{"compound": "HfPtSe6Te", "space_group": "P2_1/m", "method": "r2SCAN+rVV10", "density [g/cm³]": 7.20, "energy above competing phases [meV/atom]": 21, "cohesive energy [eV/atom]": 4.15}
{"compound": "Cs4InLiSn3", "space_group": "P1", "method": "r²SCAN", "net moment [μB/atom]": 0.00}
{"compound": "CoFe7Hf4", "space_group": "P-3m1", "method": "r²SCAN", "self-consistent anisotropy field in r2SCAN [T]": 5.0, "self-consistent magnetic hardness κ in r2SCAN": 1.59, "self-consistent bound on the energy product in r2SCAN [kJ/m³]": 192, "magnetisation μ0M in r2SCAN [T]": 0.98}
{"compound": "FeO2Zn", "space_group": "Fdd2", "method": "r2SCAN+U", "net moment [μB/atom]": 0.00}
{"compound": "La2MoO6", "space_group": "P-3m1", "method": "r²SCAN", "calculated band gap [eV]": 2.52, "lab value": "La2MoO6 (I-42m): band gap = 3.65 eV (powder, absorption edge from reflection spectrum)"}
{"compound": "Be2C2Si", "space_group": "P6_3mc", "method": "r2SCANh", "energy of formation [eV/atom]": -0.18}
{"compound": "(311) Fe5Mn surface", "space_group": "F-43m", "method": "r²SCAN", "surface energy [J/m2]": 2.09}
{"compound": "Zr2TaFe6", "space_group": "P-3m1", "method": "r²SCAN", "magnetisation [T]": 1.02, "size of the spin polarisation at Fermi level [%]": 19, "lead of parallel spins over the best other order [meV per magnetic atom]": 72}